* Li2BaGeSe4 in I-42m: PBE formation energy per atom -1.17 eV per atom
* AgO6Pb2Re in P-1, No. 2: r2SCAN formation energy per atom -1.36 eV per atom
* B4Rh5Th2 in Fmmm, No. 69: r2SCAN formation energy per atom -0.72 eV per atom
* CoOSeSr in R3m, No. 160: r2SCAN+rVV10 formation energy per atom -1.75 eV per atom
* H4MgTi in P4/mmm, No. 123, no spin: r2SCAN formation energy per atom -0.34 eV per atom
* CsMnI3 (cesium manganese iodide) in Pm-3m, No. 221: r2SCAN+rVV10 formation energy per atom -1.20 eV per atom
* RbAu (rubidium auride) in Pm-3m, No. 221: r2SCAN+rVV10 formation energy per atom -0.24 eV per atom
* Co2MnSn in Fm-3m: PBE formation energy per atom -0.08 eV per atom; vs observed: formation enthalpy = -62.5 kJ/mol (give or take 0.029, at 298 K, by direct synthesis calorimetry)
* TiTe3 (titanium tritelluride) in P21/m, No. 11: rev-vdW-DF2 formation energy per atom -0.51 eV per atom
* AlCaNi2O6 in C2, No. 5: r2SCAN+rVV10 formation energy per atom -2.11 eV per atom
* Cs2F12LiV3 in R-3m, No. 166: r2SCAN+U formation energy per atom -3.23 eV per atom
* BeGeN2 in Pca21, No. 29: r2SCAN formation energy per atom -0.76 eV per atom
* Co4Cr3Li3O10 in C2, No. 5: r2SCAN+U formation energy per atom -1.90 eV per atom
* BBe3Re2 in P63/mmc, No. 194: r2SCAN formation energy per atom -0.23 eV per atom
* HHfIr in Cmcm, No. 63, no spin: r2SCAN formation energy per atom -0.65 eV per atom
* NiO8Sb2Tl in Immm, No. 71: r2SCAN formation energy per atom -1.22 eV per atom